DFT results

KCuMoN₂ [P4̄m2, No. 115] | DFT (PBEsol) (remark: doubtful) | density of electronic states g(E) within roughly 0.2 eV on either side of the Fermi level 0.570 states/eV per atom
W₂CSi [R3̄m, No. 166], at 1.5 gigapascals | DFT (PBE) | density of electronic states g(E) within roughly 0.2 eV on either side of the Fermi level 0.548 states/eV per atom | ⟨vF⟩ 5.022 10⁵ m/s
CsCl-type MgAg | r2SCAN+rVV10 | density of electronic states g(E) within roughly 0.2 eV on either side of the Fermi level 0.266 states/eV per atom | ⟨vF⟩ 13.29 10⁵ m/s | Drude ħω_p (rms average over x, y and z) 8.657 eV | directionally averaged resistivity–mean free path product 9.229 10⁻¹⁶ Ω m²
HfSnS₄ [Cmmm, No. 65], +0.75% axial strain in the [100] direction | rev-vdW-DF2 | density of electronic states g(E) within roughly 0.2 eV on either side of the Fermi level 0.071 states/eV per atom
WReTe4 [P-6m2] | vdW-DF-cx | density of electronic states g(E) within roughly 0.2 eV on either side of the Fermi level 0.616 states/eV per atom
MoCo₂ [Fd3̄m, No. 227] | r2SCAN+rVV10 | density of electronic states g(E) within roughly 0.2 eV on either side of the Fermi level 0.964 states/eV per atom | spin polarization near the Fermi level -11.03 % | maximum spin magnetic moment on a single atom 1.734 μ_B
SiC [P6₃/mmc, No. 194] | r2SCAN meta-GGA | density of electronic states g(E) within roughly 0.2 eV on either side of the Fermi level 0.078 states/eV per atom
Ta₃NiSi₄ [Pm, No. 6] | DFT (PBE) (remark: doubtful: the average over energy may be far from the value at the Fermi level itself, and can even change the other way) | density of electronic states g(E) within roughly 0.2 eV on either side of the Fermi level 0.437 states/eV per atom
Hf₂ZrTiN₄ [P2/m, No. 10], +2% (100) biaxial strain, out-of-plane dimension fixed | DFT (PBEsol) | density of electronic states g(E) within roughly 0.2 eV on either side of the Fermi level 0.369 states/eV per atom | average in-plane stress (tensile positive) 11.94 GPa
Ti3NiSi4 [Pm] | DFT (PBEsol) | density of electronic states g(E) within roughly 0.2 eV on either side of the Fermi level 0.557 states/eV per atom
InAlO3 [Pm-3m], at 9 GPa | PBE+D3(BJ) | density of electronic states g(E) within roughly 0.2 eV on either side of the Fermi level 0.218 states/eV per atom
L12 FeNi3 [Pm-3m] | r2SCAN meta-GGA | density of electronic states g(E) within roughly 0.2 eV on either side of the Fermi level 0.564 states/eV per atom | spin polarization near the Fermi level -55.15 % | maximum spin magnetic moment on a single atom 3.130 μ_B; vs experiment: ordered moment = 2.97 μB (for Fe, neutron diffraction)